First-principles data

## K2CoPdF6 [P4/mmm, no. 123]
r2SCAN+U results
largest atomic magnetic moment: 2.59 μB
μ_0M_s: 0.00 T
energy advantage of parallel spin alignment over the best alternative arrangement: -214 meV per magnetic atom

## KMoCl3 [C2/m]
r2SCAN+U+rVV10 results
largest atomic magnetic moment: 2.77 μB
μ_0M_s: 0.00 T

## EuB2C2 [I4/mcm, no. 140]
DFT (PBE) results
largest atomic magnetic moment: 6.53 μB
μ_0M_s: 0.00 T
magnitude of the spin polarization at the Fermi level: 0.0 %
energy advantage of parallel spin alignment over the best alternative arrangement: -19 meV per magnetic atom

## V4Zn5 [I4/mmm, no. 139]
r2SCAN meta-GGA results
largest atomic magnetic moment: 0.83 μB
μ_0M_s: 0.00 T
magnitude of the spin polarization at the Fermi level: 0.0 %
energy advantage of parallel spin alignment over the best alternative arrangement: -5 meV per magnetic atom

## Mg3Zr5 [I4/mmm]
r2SCAN meta-GGA results
largest atomic magnetic moment: 0.25 μB
μ_0M_s: 0.00 T
magnitude of the spin polarization at the Fermi level: 0.0 %
energy advantage of parallel spin alignment over the best alternative arrangement: -0.4 meV per magnetic atom

## Ba2MnF6 [Fm-3m, no. 225]
DFT (PBE) results
largest atomic magnetic moment: 4.07 μB
μ_0M_s: 0.00 T
energy advantage of parallel spin alignment over the best alternative arrangement: -2 meV per magnetic atom

## CePtAu [C2/m, no. 12]
r2SCAN+rVV10 results
remark: the magnetic order is undecided
largest atomic magnetic moment: 0.80 μB
μ_0M_s: 0.00 T
magnitude of the spin polarization at the Fermi level: 0.0 %
energy advantage of parallel spin alignment over the best alternative arrangement: -2 meV per magnetic atom

## FeTcO3 [P-1, no. 2]
r2SCAN+U results
largest atomic magnetic moment: 3.35 μB
μ_0M_s: 0.00 T
energy advantage of parallel spin alignment over the best alternative arrangement: -132.9 meV per magnetic atom

## NaMnF4 [Cmm2, no. 35]
r2SCAN+U results
remark: the magnetic order is undecided
largest atomic magnetic moment: 3.36 μB
μ_0M_s: 0.60 T
energy advantage of parallel spin alignment over the best alternative arrangement: 0.0 meV per magnetic atom
expt.: NaMnF4 (P21/c): ordered moment 3.52 μB (for Mn, neutron diffraction)

## LiV2F7 [P-1, no. 2]
r2SCAN+rVV10 results
remark: the magnetic order is undecided
largest atomic magnetic moment: 1.55 μB
μ_0M_s: 0.44 T
energy advantage of parallel spin alignment over the best alternative arrangement: 0.0 meV per magnetic atom

## Sr2MnFeSn2 [P4/nmm, no. 129]
r2SCAN meta-GGA results
largest atomic magnetic moment: 4.23 μB
μ_0M_s: 0.00 T
magnitude of the spin polarization at the Fermi level: 0.0 %
energy advantage of parallel spin alignment over the best alternative arrangement: -204 meV per magnetic atom

## MnCrRh2O6 [P1, no. 1]
r2SCAN+U results
largest atomic magnetic moment: 3.47 μB
μ_0M_s: 0.00 T

## TiPdAl [P-62m, no. 189]
r2SCAN meta-GGA results
largest atomic magnetic moment: 0.57 μB
μ_0M_s: 0.05 T
magnitude of the spin polarization at the Fermi level: 38 %
energy advantage of parallel spin alignment over the best alternative arrangement: -8.8 meV per magnetic atom

## BaTaN2 [P4/nmm, no. 129]
r2SCAN meta-GGA results
largest atomic magnetic moment: 0.09 μB
μ_0M_s: 0.07 T
magnitude of the spin polarization at the Fermi level: 35 %
energy advantage of parallel spin alignment over the best alternative arrangement: 5 meV per magnetic atom

## Ti2In [P-3m1, no. 164]
r2SCAN meta-GGA results
largest atomic magnetic moment: 1.36 μB
μ_0M_s: 0.17 T
magnitude of the spin polarization at the Fermi level: 12 %

## iron oxyhydroxide (FeO(OH)) [Pna21, no. 33]
r2SCAN meta-GGA results
largest atomic magnetic moment: 3.77 μB
μ_0M_s: 0.00 T
energy advantage of parallel spin alignment over the best alternative arrangement: -278 meV per magnetic atom
expt.: FeO(OH) (α (goethite), Pnma): ordered moment 4 μB (for Fe); FeO(OH) (goethite, Pnma): saturation magnetisation 0.0025 T (weak parasitic ferromagnetism, approximate)

## KNi2O4 [P21/m, no. 11]
r2SCAN+rVV10 results
remark: the magnetic order is undecided
largest atomic magnetic moment: 0.81 μB
μ_0M_s: 0.14 T
energy advantage of parallel spin alignment over the best alternative arrangement: 0.0 meV per magnetic atom

## A15 V3Ge [Pm-3n]
r2SCAN meta-GGA results
remark: the magnetic order is undecided
largest atomic magnetic moment: 0.12 μB
μ_0M_s: 0.11 T
magnitude of the spin polarization at the Fermi level: 33 %
energy advantage of parallel spin alignment over the best alternative arrangement: 1 meV per magnetic atom

## YFe2Ge2 [I4/mmm]
DFT (PBEsol) results
largest atomic magnetic moment: 1.17 μB
μ_0M_s: 0.00 T
magnitude of the spin polarization at the Fermi level: 0.0 %
energy advantage of parallel spin alignment over the best alternative arrangement: -16 meV per magnetic atom

## Fe2VO5F [Pmn21, no. 31]
r2SCAN+U results
largest atomic magnetic moment: 3.91 μB
μ_0M_s: 0.00 T
energy advantage of parallel spin alignment over the best alternative arrangement: -124.9 meV per magnetic atom

## NiPt6Be [Fm-3m, no. 225]
r2SCAN meta-GGA results
largest atomic magnetic moment: 0.98 μB
μ_0M_s: 0.16 T
magnitude of the spin polarization at the Fermi level: 23 %
energy advantage of parallel spin alignment over the best alternative arrangement: 16 meV per magnetic atom

## CeLuO3 [Pnma, no. 62]
r2SCAN meta-GGA results
remark: the magnetic order is undecided
largest atomic magnetic moment: 0.94 μB
μ_0M_s: 0.16 T
energy advantage of parallel spin alignment over the best alternative arrangement: -9 meV per magnetic atom

## Mg2MnPBr3 [P-3m1, no. 164]
r2SCAN+rVV10 results
largest atomic magnetic moment: 3.71 μB
μ_0M_s: 0.00 T
energy advantage of parallel spin alignment over the best alternative arrangement: -423 meV per magnetic atom

## FeAu2Be [P4mm, no. 99]
DFT (PBE) results
largest atomic magnetic moment: 2.32 μB
magnitude of the spin polarization at the Fermi level: 18 %

## Gd2CSe [P63/mmc, no. 194]
DFT (PBE) results
largest atomic magnetic moment: 6.89 μB
μ_0M_s: 1.93 T
magnitude of the spin polarization at the Fermi level: 100 %
energy advantage of parallel spin alignment over the best alternative arrangement: 1 meV per magnetic atom

## LiCuMnS2 [I212121, no. 24]
r2SCAN meta-GGA results
largest atomic magnetic moment: 4.06 μB
μ_0M_s: 0.00 T
energy advantage of parallel spin alignment over the best alternative arrangement: -140 meV per magnetic atom

## OsOBr [P2/c]
r2SCAN+rVV10 results
largest atomic magnetic moment: 0.35 μB
μ_0M_s: 0.00 T
energy advantage of parallel spin alignment over the best alternative arrangement: -183 meV per magnetic atom

## SrTc2O6 [P-31m]
r2SCAN meta-GGA results
remark: the magnetic order is undecided
largest atomic magnetic moment: 1.20 μB
μ_0M_s: 0.00 T
magnitude of the spin polarization at the Fermi level: 0.0 %
energy advantage of parallel spin alignment over the best alternative arrangement: -1 meV per magnetic atom

## CrTi2MoO8 [Imm2]
DFT (PBE) results
largest atomic magnetic moment: 2.20 μB
μ_0M_s: 0.00 T
energy advantage of parallel spin alignment over the best alternative arrangement: -36.8 meV per magnetic atom

## K2Fe3S4 [Ibam, no. 72]
r2SCAN meta-GGA results
largest atomic magnetic moment: 3.27 μB
μ_0M_s: 0.00 T
energy advantage of parallel spin alignment over the best alternative arrangement: -113 meV per magnetic atom

## MnSn2 [I4/mcm]
r2SCAN meta-GGA results
largest atomic magnetic moment: 3.58 μB
μ_0M_s: 0.00 T
magnitude of the spin polarization at the Fermi level: 0.0 %
energy advantage of parallel spin alignment over the best alternative arrangement: -78 meV per magnetic atom
expt.: ordered moment 2.33 μB (tetragonal, for Mn, 4.2 K)

## RbMnP [P4/nmm]
r2SCAN+rVV10 results
largest atomic magnetic moment: 3.91 μB
μ_0M_s: 0.00 T
energy advantage of parallel spin alignment over the best alternative arrangement: -440 meV per magnetic atom
expt.: ordered moment 3.87 μB (powder, for Mn, 12.5 K, neutron diffraction)